First-principles data

Formula & Symmetry & System & Theory & Computed band gap E$_{g}$ [eV] & experiment \\
\hline
Hf$_{3}$Ru$_{2}$Pd & P4/mmm & - & optB88-vdW & 0.00 & - \\
InGa2AlP4 & P-4m2 & - & DFT (PBEsol) & 1.33 & - \\
Zr$_{2}$N$_{2}$O & I4/mmm & - & HSE06 hybrid DFT & 2.70 & - \\
chalcopyrite CuInS$_{2}$ & - & under biaxial strain of -3% in the (001) plane & r2SCAN meta-GGA & 0.36 & unstrained CuInS2 (tetragonal, I-42d): band gap 1.5 eV (direct) \\
TaCr$_{2}$ & Fd$\bar{3}$m & - & PBEsol+DMFT & 0.00 & - \\
InGa$_{3}$Al$_{2}$As$_{6}$ & Pmm2 & - & HSE12 & 1.69 & - \\
Mg2ZnO3 & C2/m & - & BEEF-vdW & 2.96 & - \\
delafossite AgAlO2 & R-3m & +3% shear strain between [0001] and [11-20] & SG4 & 1.48 & unstrained AgAlO2 (R-3m): optical gap 3.6 eV (powder, diffuse reflectance) \\
Ir & - & under biaxial strain of -1.6% in the (111) plane & DFT (PBEsol) & 0.00 & unstrained Ir (Fm-3m): band gap 0 eV (a metal, no gap) \\
Hf$_{2}$Sn$_{3}$S$_{4}$Se$_{6}$ & P3m1 & - & evGW0@r2SCAN & 1.31 & - \\
AlAg$_{2}$ & I4/mmm & - & HSE06 hybrid DFT & 0.00 & - \\
Ga$_{2}$Sc$_{2}$BN$_{5}$ & Imm2 & - & DFT (PBEsol) & 1.83 & - \\
Mg2HgZnS4 & I-42m & - & HSE06 hybrid DFT & 2.81 & - \\
Cu$_{3}$TaS$_{3}$Te & R3m & under +2.25% shear between [0001] and [1$\bar{1}$00] & GW (G0W0 from HSE06) & 2.76 & - \\
ordered Hf$_{0.5}$Ti$_{0.5}$Au & P4mm & - & HSE06 hybrid DFT & 0.00 & - \\
Ir2CuGa & Fm-3m & on the lattice of Ir2CuAl & DFT (PBEsol) & 0.00 & - \\
Ti$_{2}$AlN & P6$_{3}$/mmc & under +2.25% shear between [0001] and [11$\bar{2}$0] & HSE12s & 0.00 & unstrained Ti2AlN (MAX phase, P63/mmc): band gap 0 eV (a metal, no gap) \\
MnAu$_{7}$ & I4/mmm & lattice parameters set to MnPt$_{7}$ values & DFT (PBEsol) & 0.00 & - \\
YNi$_{4}$Si & Cmmm & lattice parameters set to YNi$_{4}$Al values & GAM & 0.00 & - \\
LiHgBr3 & C2/m & -1% biaxial strain in the (001) plane & r2SCAN+rVV10 & 2.26 & - \\
Mn$_{2}$InGe & I4mm & - & PBEsol+DMFT & 0.00 & - \\
SrBi2O4 & R-3m & +4.5% uniaxial strain along [11-20] & optB86b-vdW & 2.20 & - \\
A15 Mo3Ge & Pm-3n & - & sX-LDA & 0.00 & band gap 0 eV (A15, a metal, no gap) \\
InAl$_{2}$P$_{3}$ & Immm & lattice parameters set to GaAl$_{2}$P$_{3}$ values & rev-vdW-DF2 & 0.00 & - \\